DFT results

Mn3HgS2Se2 [R3m] by HSE06 => magnetization M 1.87 μB/atom
CoPt₃ [Pm3̄m] by AM05 => magnetization M 0.71 μB/atom [experimental value: saturation moment per atom 0.61 μB]
K₂BaMnV₂O₈ [P3̄m1] by PBEsol => magnetization M 0.36 μB/atom
ordered Co₂Si₀.₅Ge₀.₅ [Pmc2₁] by PBEsol => magnetization M 0.19 μB/atom
SmMnGe [P4/nmm] by PBEsol => magnetization M 2.73 μB/atom
Ti₄CrC₂N₃ [R3m] by vdW-DF-C09 => magnetization M 0.20 μB/atom
MgV₃N [Pm3̄m], on the lattice of MgTi3N by PBEsol => magnetization M 0.37 μB/atom
AlFeO₃ [R3c] by HSE06 (remark: not the ground state) => magnetization M 1.00 μB/atom [experimental value: AlFeO3 (orthorhombic, Pna21): saturation moment per atom 0.08 μB (powder, approximate, spontaneous magnetization per Fe)]
RhCo₂Pt₂Al₅ [P4/mmm] by HISS => magnetization M 0.27 μB/atom
MnFe₄Co₂Pt [I4/mmm], on the lattice of MnFe4Co2Ni by r2SCAN => magnetization M 2.33 μB/atom
LaFeN₂ [P3₁21] by HSE06 => magnetization M 0.75 μB/atom
MnNi₂Li [Fm3̄m], on the lattice of MnPd2Li by PBEsol+SOC => magnetization M 1.13 μB/atom
Ti₄MnAg₃ [P4/mmm] by LDA => magnetization M 0.00 μB/atom
Gd₄SnPTe₂ [P2/m] by AM05+U => magnetization M 3.55 μB/atom
Ba₂Ti₂O₅ [Pmmm] by r2SCAN => magnetization M 0.06 μB/atom
Mn₂CoPd₉ [P4/mmm] by PBEsol+SOC => magnetization M 1.01 μB/atom
Nb₆Co₇ mu phase, -2% uniaxial strain along [0001] by PBEsol => magnetization M 0.10 μB/atom
Ba₂LaIrO₆ [C2/m], +0.5% biaxial strain in the (001) plane by PBEsol => magnetization M 0.20 μB/atom
Cr3Al4 [I4/mmm], -0.8% biaxial strain in the (001) plane by LDA => magnetization M 0.25 μB/atom
CaFeSb₂ [P4/nmm], at 2 GPa by PBEsol => magnetization M 0.00 μB/atom
GdCoAl₅ [P4/mmm] by PBEsol => magnetization M 1.00 μB/atom
CsCl-type FeAl, +1.5% shear strain between [001] and [110] by r²SCAN+SOC => magnetization M 0.40 μB/atom
MnCo₃Al₂ [P3̄m1], +3% uniaxial strain along [0001] by LDA => magnetization M 0.69 μB/atom
U2Rh2Sn [P4/mbm] by LDA => magnetization M 0.40 μB/atom
CaAu₃Ni₂ [P6/mmm] by PBEsol+SOC => magnetization M 0.05 μB/atom
Cr2Cu2SbS6 [C2/m], spins 120° spiral by LDA => magnetization M 0.00 μB/atom
MnFe₅In₄ [P4/mmm] by LDA => magnetization M 1.00 μB/atom
MnFe₃B₄ [Cm] by r2SCAN => magnetization M 1.03 μB/atom
Sr₃HfMn₂O₉ [P3̄m1] by PBEsol+SOC => magnetization M 0.00 μB/atom
Fe₂Ni₉As [P4/mmm] by LDA => magnetization M 0.83 μB/atom
MgCo₆GaC₂ [Fm3̄m], +3% uniaxial strain along [111] by LDA => magnetization M 0.00 μB/atom
L21 MnNi₂Sb, +2% uniaxial strain along [001] by r2SCAN => magnetization M 1.06 μB/atom [experimental value: unstrained MnNi2Sb (Fm-3m): saturation moment per atom 0.8175 μB (low-temperature magnetization)]